Calculated properties

At the r²SCAN level, PtCo6 [R-3] shows a largest atomic moment of 2.00 μB, a magnetisation of 1.68 T, a size of the spin polarisation at Fermi level of 72 % and a lead of parallel spins over the best other order of 199 meV per magnetic atom.
At the r²SCAN level, TiSi2S4Cl3 [Pmma] shows a formation energy of -1.21 eV per atom.
According to r²SCAN, MnFeGaS4 [I-4] has a volume of 21.4 Å³ per atom.
According to GGA-PBE, HfCs2F6 [P-3m1] has a formation energy of -3.44 eV per atom.
According to r²SCAN, Al4Sc2LuGd [Pmmm] has a bulk modulus of 73 GPa.
According to r2SCAN+rVV10, Ta4C2PCl [P-3m1] has a magnetic moment of 0.00 μB per atom.
According to r2SCAN+U, VMnNaO4 [R-3] has a volume of 14.4 Å³ per atom. As measured, VMnNaO4 (Pnma) has a volume of 12.49 Å³/atom (293 K, diffraction).
At the HSE06 level, TcBi2O5 [C2/c] shows a calculated band gap of 2.16 eV.